Calculated properties

DFT-PBEsol gives a neutral vacant Al site (site 2 of 2) in ordered In0.25Al0.75N (space group Amm2, #38) (periodic cell with 32 atoms) a total spin moment per cell of 3 Bohr magnetons and a largest local spin magnetic moment μ_spin of 0.551 Bohr magnetons.

DFT-r2SCAN predicts that Ca3ScCoO6 (space group R-3c) has a lattice parameter along the a axis of 9.143 Å and a lattice parameter c of 10.49 Å.

DFT-PBEsol gives a neutral vacant Pt site (site 3 of 3) in La2ScPt4Al3 (space group P-4m2, #115) (pure-element reservoirs, 30-atom supercell) a defect formation energy of 3.21 eV.

DFT-r2SCAN predicts that a neutral Ag antisite on the Pd site (next to 12 Pd) in Pd7Ag (space group Fm-3m, #225) (periodic cell with 32 atoms) has a D(E) averaged from about 0.4 eV below to about 0.4 eV above EF of 1.265 states/eV per atom.

MACE-MPA-0 (machine-learned potential) predicts that Ca2Mg3La(110) surface (space group P4/mmm, #123) (slab thickness = 11.0 Å) has an E_surf of 0.57 J m⁻².

DFT-PBEsol predicts that the neutral H interstitial in Sr2Rh3CuGa4 (space group P-4m2, #115) (periodic cell with 30 atoms) has a D(E) averaged from about 0.4 eV below to about 0.4 eV above EF of 0.504 states/eV per atom.

When SiO2 (P3221) is measured, the volume is 12.54 Å³/atom (diffraction). DFT-PBEsol predicts that β-cristobalite silicon dioxide (space group I-42d, #122) has an atomic volume of 15.3 Å³ per atom.

DFT-r2SCAN gives Pb-site Sn in K2H6PbO6 (space group R-3, #148) (1-in-4 replacement) a calculated widest band gap in the vicinity of the Fermi level of 3.010 eV and a calculated occupied-unoccupied gap of 3.010 eV.

EAM (force field) predicts that CoPt3CuNi3 (space group C2, #5) has a compression modulus of 198 GPa.

WC gives CsNiC2N2Cl (space group I4/mmm) a largest local spin magnetic moment μ_spin of 1.487 Bohr magnetons.

HISS gives NaBa4CuC2O10 (space group I-42m) a calculated widest band gap in the vicinity of the Fermi level of 3.561 eV and a calculated occupied-unoccupied gap of 3.561 eV.

DFT-HSE06 gives a neutral Ru antisite on the Al site in Y3RuAl3Sn2 (space group P31m, #157) (pure-element reservoirs, 27-atom supercell) (remark: doubtful: it includes the strain energy of another functional's geometry) a defect formation energy of 1.45 eV.